We ran DFT (r2SCAN) on cubic OsReTaSi in F-43m and found that its enthalpy of formation is -0.36 eV per atom.

When rhombohedral Au3Rb3Sb2 in R-3m is calculated with DFT (PBE), the average volume per atom is 35.1 A^3/atom. Experiment gives Au3Rb3Sb2 (R-3m) a volume of 32.49 Å³/atom (diffraction).